How well do first-principles methods describe Zn3O(SO4)2 (P21/m)?

### Volume
| source | value | notes |
|---|---|---|
| r²SCAN+rVV10 | 12.06 Å³/atom | calculated |
| DFT (r2SCAN) | 12.33 Å³/atom | calculated |
| expt. | 12.29 Å³/atom | diffraction |